DFT results

In the lab, unstrained BAs (F-43m) shows a volume of 13.63 Å³/atom (diffraction). We ran r2SCAN meta-GGA on cubic BAs (+2% biaxial strain in the (110) plane) and found that its mean atomic volume is 14.2 Å3/atom.

We ran DFT (PBEsol) on YTlTe2 [R3m, #160] and found that its mean atomic volume is 33.3 Å3/atom.

We ran MS2 on SnLa4P [P4/mmm, #123] and found that its mean atomic volume is 32.3 Å3/atom.

We ran DFT (PBEsol) on Sn2Rh2Ba [I4/mmm, #139] and found that its mean atomic volume is 23.4 Å3/atom.

We ran BEEF-vdW on CsCl-type LaIn [Pm-3m] and found that its mean atomic volume is 31.6 Å3/atom.

When AlB4N5 [I-4m2, #119] (-1% uniaxial strain along [110]) is calculated with GFN1-xTB (tight binding), the mean atomic volume is 6.9 Å3/atom.

When SnZnAg2S4 [I-42m, #121] is calculated with r2SCAN meta-GGA, the mean atomic volume is 22.9 Å3/atom.

We ran DFT (PBEsol) on Cs4TlBr5 [I4] (+0.5% biaxial strain in the (001) plane) and found that its mean atomic volume is 44.7 Å3/atom.

We ran HSE06 hybrid DFT on InHg2AgTe4 [I-42m, #121] and found that its mean atomic volume is 34.8 Å3/atom.

We ran r2SCAN meta-GGA on InGa2PSb2 [P3m1] (at 4 GPa) and found that its mean atomic volume is 26.2 Å3/atom.

When Pd2Ti [I4/mmm, #139] is calculated with DFT-LDA, the mean atomic volume is 14.5 Å3/atom.

When BiMg3ClI2 [Pm, #6] is calculated with r2SCAN meta-GGA, the mean atomic volume is 37.2 Å3/atom.

When Mg2Cu3Ni [P-3m1, #164] is calculated with r2SCAN meta-GGA, the mean atomic volume is 13.7 Å3/atom.

When Ga2CuLa [R-3m, #166] is calculated with HSE03, the mean atomic volume is 21.2 Å3/atom.

When ordered BaS0.5Te0.5 [R-3m, #166] is calculated with MS2, the mean atomic volume is 37.7 Å3/atom.

We ran r2SCAN+D4 on MgBa2F6 [P-3m1, #164] and found that its mean atomic volume is 14.2 Å3/atom.